DFT results

| Crystal | Space group | Method | Remark | Result | observed |
|---|---|---|---|---|---|
| Sc$_{17}$Mo$_{3}$TcO$_{35}$F | No. 1 | r²SCAN | the magnetic order is undecided | maximum local moment m$_{max}$ 1.69 μ_B; μ_0M_s 0.00 T; energy of the lowest non-ferromagnetic order relative to the ferromagnetic state -1 meV per magnetic atom | - |
| Li$_{4}$Ge(C$_{6}$H$_{4}$O$_{2}$N)(C$_{6}$H$_{4}$O$_{3}$N)$_{3}$·4H$_{2}$O | No. 1 | r²SCAN+D4 | the magnetic order is undecided | maximum local moment m$_{max}$ 0.22 μ_B; μ_0M_s 0.03 T | - |
| CoCu$_{12}$ | No. 204 | PBEsol | - | maximum local moment m$_{max}$ 1.06 μ_B; μ_0M_s 0.00 T; abs((N_↑ − N_↓)/(N_↑ + N_↓)) at E$_{F}$ 0.00 %; energy of the lowest non-ferromagnetic order relative to the ferromagnetic state -29 meV per magnetic atom | - |
| Sr$_{4}$CuO$_{2}$(O$_{2}$)$_{3}$ | No. 9 | r²SCAN+U+rVV10 | - | maximum local moment m$_{max}$ 0.57 μ_B; μ_0M_s 0.00 T; energy of the lowest non-ferromagnetic order relative to the ferromagnetic state -144 meV per magnetic atom | - |
| BaIr$_{3}$O$_{6}$ | No. 63 | r²SCAN | the magnetic order is undecided | maximum local moment m$_{max}$ 0.16 μ_B; μ_0M_s 0.08 T; abs((N_↑ − N_↓)/(N_↑ + N_↓)) at E$_{F}$ 64 %; energy of the lowest non-ferromagnetic order relative to the ferromagnetic state 0.0 meV per magnetic atom | - |
| Ca$_{9}$ReO$_{9}$ | No. 123 | r²SCAN | - | maximum local moment m$_{max}$ 0.48 μ_B; μ_0M_s 0.00 T; abs((N_↑ − N_↓)/(N_↑ + N_↓)) at E$_{F}$ 0.00 %; energy of the lowest non-ferromagnetic order relative to the ferromagnetic state -26 meV per magnetic atom | - |
| Mn$_{9}$Au$_{2}$Al$_{5}$ | No. 99 | r²SCAN | - | maximum local moment m$_{max}$ 3.89 μ_B; μ_0M_s 0.50 T; abs((N_↑ − N_↓)/(N_↑ + N_↓)) at E$_{F}$ 2 %; energy of the lowest non-ferromagnetic order relative to the ferromagnetic state -66 meV per magnetic atom | - |
| Li9Mo13O24 | C2/m | r²SCAN+U | - | maximum local moment m$_{max}$ 1.75 μ_B; μ_0M_s 0.07 T; energy of the lowest non-ferromagnetic order relative to the ferromagnetic state -193 meV per magnetic atom | - |
| Ca$_{7}$Mn$_{16}$BeAs$_{16}$ | No. 8 | r²SCAN | - | maximum local moment m$_{max}$ 4.12 μ_B; μ_0M_s 0.00 T; energy of the lowest non-ferromagnetic order relative to the ferromagnetic state -309 meV per magnetic atom | - |
| cubic perovskite SrFeO3 | Pm-3m | r²SCAN+U | - | maximum local moment m$_{max}$ 3.50 μ_B; μ_0M_s 0.82 T; abs((N_↑ − N_↓)/(N_↑ + N_↓)) at E$_{F}$ 97 %; energy of the lowest non-ferromagnetic order relative to the ferromagnetic state 28 meV per magnetic atom | ordered moment 2.7 μB (cubic perovskite, for Fe, 77 K, stoichiometric, helical order), saturation moment per atom 0.7 μB (in a saturating field, 4 K, pulsed-field magnetization along [111]) |
| Ba20Bi3Sc8O28 | P4/mmm | r²SCAN | the magnetic order is undecided | maximum local moment m$_{max}$ 0.04 μ_B; μ_0M_s 0.01 T; abs((N_↑ − N_↓)/(N_↑ + N_↓)) at E$_{F}$ 41 % | - |
| LiFeIr$_{3}$Al | No. 156 | r²SCAN | - | maximum local moment m$_{max}$ 3.25 μ_B; μ_0M_s 0.00 T; abs((N_↑ − N_↓)/(N_↑ + N_↓)) at E$_{F}$ 0.00 %; energy of the lowest non-ferromagnetic order relative to the ferromagnetic state -121 meV per magnetic atom | - |
| Sr$_{3}$FeGaO$_{6}$ | No. 63 | r²SCAN+U | - | maximum local moment m$_{max}$ 3.76 μ_B; μ_0M_s 0.00 T; energy of the lowest non-ferromagnetic order relative to the ferromagnetic state -43 meV per magnetic atom | - |
| La$_{23}$TcO$_{25}$(O$_{2}$)$_{11}$F | No. 6 | r²SCAN | - | maximum local moment m$_{max}$ 2.21 μ_B; μ_0M_s 0.05 T | - |
| LiCa$_{3}$CoO$_{6}$ | No. 167 | r²SCAN | - | maximum local moment m$_{max}$ 1.40 μ_B; μ_0M_s 0.19 T; energy of the lowest non-ferromagnetic order relative to the ferromagnetic state 3.7 meV per magnetic atom | - |
| Gd$_{2}$Mn$_{2}$O$_{7}$ | No. 46 | r²SCAN | - | maximum local moment m$_{max}$ 6.85 μ_B; μ_0M_s 0.00 T; energy of the lowest non-ferromagnetic order relative to the ferromagnetic state -2 meV per magnetic atom | - |
| BaLa3GeN2 | Cmcm | r²SCAN | the magnetic order is undecided | maximum local moment m$_{max}$ 0.12 μ_B; μ_0M_s 0.07 T; abs((N_↑ − N_↓)/(N_↑ + N_↓)) at E$_{F}$ 46 % | - |
| YFeSi | No. 129 | r²SCAN | - | maximum local moment m$_{max}$ 2.76 μ_B; μ_0M_s 0.63 T; abs((N_↑ − N_↓)/(N_↑ + N_↓)) at E$_{F}$ 20 %; energy of the lowest non-ferromagnetic order relative to the ferromagnetic state 7 meV per magnetic atom | - |
| Rh2Ga3As4 | P-4m2 | r²SCAN+rVV10 | the magnetic order is undecided | maximum local moment m$_{max}$ 0.28 μ_B; μ_0M_s 0.04 T; abs((N_↑ − N_↓)/(N_↑ + N_↓)) at E$_{F}$ 11 %; energy of the lowest non-ferromagnetic order relative to the ferromagnetic state 0.0 meV per magnetic atom | - |
| MnRhTe$_{4}$ | No. 13 | r²SCAN | the magnetic order is undecided | maximum local moment m$_{max}$ 4.00 μ_B; μ_0M_s 0.29 T; abs((N_↑ − N_↓)/(N_↑ + N_↓)) at E$_{F}$ 2 %; energy of the lowest non-ferromagnetic order relative to the ferromagnetic state 7 meV per magnetic atom | - |
| V$_{4}$CoNi$_{3}$Cu$_{4}$ | No. 2 | r²SCAN | - | maximum local moment m$_{max}$ 1.01 μ_B; energy of the lowest non-ferromagnetic order relative to the ferromagnetic state -22.6 meV per magnetic atom | - |
| Mg$_{24}$OsMo$_{7}$N$_{32}$ | No. 8 | r²SCANh | the magnetic order is undecided | maximum local moment m$_{max}$ 0.73 μ_B; μ_0M_s 0.03 T | - |
| Ta$_{3}$WCo$_{8}$BeGa$_{3}$ | No. 221 | r²SCAN | - | maximum local moment m$_{max}$ 1.15 μ_B; μ_0M_s 0.46 T; abs((N_↑ − N_↓)/(N_↑ + N_↓)) at E$_{F}$ 100 %; energy of the lowest non-ferromagnetic order relative to the ferromagnetic state 127 meV per magnetic atom | - |
| SnV$_{2}$I$_{6}$ | No. 162 | r²SCAN+rVV10 | - | maximum local moment m$_{max}$ 2.64 μ_B; μ_0M_s 0.00 T; energy of the lowest non-ferromagnetic order relative to the ferromagnetic state -3 meV per magnetic atom | - |